Calculated properties

With DFT (LDA), we obtain for MgAgPt3Si [R3m] (remark: doubtful: it includes the strain energy of another functional's geometry) a formation enthalpy of -0.59 eV atom⁻¹. In the lab, CO2 (Pa-3) shows a volume of 14.82 Å³/atom (150 K, diffraction). With MACE-MPA-0+D3(BJ) (machine-learned potential), we obtain for CO2 [P42/mnm] (remark: doubtful: it relaxed to a cell whose proportions differ from the given one's by over 8%) a volume of 17.1 A^3/atom.